Q: What does r2SCAN+rVV10 give for Tl₂AgTaTe₄ (I4̄2m, tetragonal)?
A: The theoretical energy band gap is 0.84 eV.

Q: What does r²SCAN give for InAlSe2 (P-6m2)?
A: The theoretical energy band gap is 1.63 eV.

Task: estimate the r²SCAN result for NiRhPtGe (Fmmm).
Answer: theoretical energy band gap 0.00 eV

Q: What does r²SCAN give for LiMnS₂ (I4̄2d, tetragonal)?
A: The theoretical energy band gap is 0.00 eV.

Q: What does r²SCAN give for Ni9Si4B2 (I-42m)?
A: The theoretical energy band gap is 0.00 eV.

Q: What does r2SCAN+rVV10 give for RbZn₃Sb₃ (Fmmm, orthorhombic)?
A: The theoretical energy band gap is 0.00 eV.

Task: estimate the r²SCAN result for CsNaCu₆S₄ (R3m, rhombohedral).
Answer: theoretical energy band gap 0.68 eV

Task: estimate the r2SCAN+rVV10 result for Rb₂CuInI₆ (P1, triclinic).
Answer: theoretical energy band gap 0.84 eV

Q: What does r2SCAN+U give for Li₂Ni₂F₉ (P1, triclinic)?
A: The theoretical energy band gap is 1.56 eV.

Task: estimate the HSE result for Sb2Te2Se (R3m).
Answer: theoretical energy band gap 0.69 eV
Experiment gives Sb2Te2Se (alloy, R-3m) a band gap of 0.24 eV (300 K, infrared transmission).

Q: What does r2SCAN+U give for V₄O₉F₂ (I4mm, tetragonal)?
A: The theoretical energy band gap is 1.33 eV.

Task: estimate the DD-r2SCANH with spin-orbit coupling result for AgAuBr4 (C2/c).
Answer: theoretical energy band gap 1.32 eV

Q: What does HSE give for Cs₄Sn₃I₁₂ (R3̄m, rhombohedral)?
A: The theoretical energy band gap is 0.00 eV.

Q: What does r²SCAN give for Hf₂RuIr (Fm3̄m, cubic)?
A: The theoretical energy band gap is 0.00 eV.

Task: estimate the HSE result for PbF₄ (P6₂, hexagonal).
Answer: theoretical energy band gap 3.18 eV

Task: estimate the HSE result for Rb₂LiIrI₆ (P3̄m1, trigonal).
Answer: theoretical energy band gap 2.50 eV